Calculated properties

In experiments on ScN (Fm-3m), the volume is 10.94 Å³/atom (diffraction). rock salt scandium mononitride was studied in DFT-PBE, where its average volume per atom equals 11.5 Å³ per atom.

Within DFT-r2SCAN, AuCuSn2 (R3) is found to have an average volume per atom of 20.9 Å³ per atom.

Experimentally, Ti (P63/mmc) has a volume of 17.66 Å³/atom (diffraction). fcc titanium was studied in SevenNet-l3i5 (machine-learned potential), where its average volume per atom equals 17.3 Å³ per atom.

Within CHGNet 0.3.0 (machine-learned potential), ordered GaAs0.8Sb0.2 (Imm2) ((010) in-plane biaxial strain of +1.5%) is found to have an average volume per atom of 25.2 Å³ per atom.

3R-indium(II) selenide was studied in PBE+D3(BJ), where its average volume per atom equals 29.3 Å³ per atom.

Within rigid-ion Morse (force field), ordered Mg0.2Zn0.8O (Cm) ((100) in-plane biaxial strain of -3.6%) is found to have an average volume per atom of 11.4 Å³ per atom.

Within DFT-PBEsol, Ca2ScNbO6 (P4/mmm) is found to have an average volume per atom of 12.7 Å³ per atom.

Measurements on SnO2 (P42/mnm) find a volume of 11.92 Å³/atom (diffraction). SnO2 (P42/nmc) was studied in LAK, where its average volume per atom equals 11.7 Å³ per atom.

Within PBE+rVV10L, LaIr3Si2 (P6/mmm) is found to have an average volume per atom of 16.9 Å³ per atom.

Measurements on TiB (Pnma) find a volume of 10.67 Å³/atom (diffraction). Within DFT-PBE, TiB (Pnma) is found to have an average volume per atom of 10.7 Å³ per atom.

Within CHGNet 0.3.0 (machine-learned potential), Ta3SbN4O4 (Cm) is found to have an average volume per atom of 13.9 Å³ per atom.

Measurements on CdS (P63mc) find a volume of 25.12 Å³/atom (diffraction). wurtzite CdS (P63mc) (started as wurtzite) was studied in Stillinger-Weber (force field), where its average volume per atom equals 24.8 Å³ per atom.

Mn3Al (I4/mmm) was studied in DFT-PBEsol, where its average volume per atom equals 12.0 Å³ per atom.

Within DFT-PBEsol, In5AlN6 (Cm) (under an applied pressure of 10 GPa) is found to have an average volume per atom of 13.7 Å³ per atom.

ordered Sn0.6Ge0.2Si0.2 (R3m) ((0001) in-plane biaxial strain of -1%) was studied in PET-OMat-S (machine-learned potential), where its average volume per atom equals 30.0 Å³ per atom.

Pt4GeSi3 (Pmc21) (+2% uniaxial strain along [010]) was studied in DFT-r2SCAN, where its average volume per atom equals 15.5 Å³ per atom.